Computed values

Mg₆S₅Se (P3m1), neutral Mg interstitial, 36 atoms/cell / GGA-PBEsol / theoretical widest band gap in the vicinity of the Fermi level: 2.096 eV / theoretical gap between the highest occupied and lowest unoccupied levels: 0.720 eV
CrSiTe₃ (R-3) / HSE / theoretical widest band gap in the vicinity of the Fermi level: 0.704 eV / theoretical gap between the highest occupied and lowest unoccupied levels: 0.704 eV / largest single-site spin moment (m_max): 3.270 Bohr magnetons [experiment: band gap = 0.4 eV (layered rhombohedral R-3, single crystal, 300 K, UV-visible absorption), ordered moment = 2.8 μB (rhombohedral van der Waals layered, single crystal, for Cr, 2 K, isothermal magnetization)]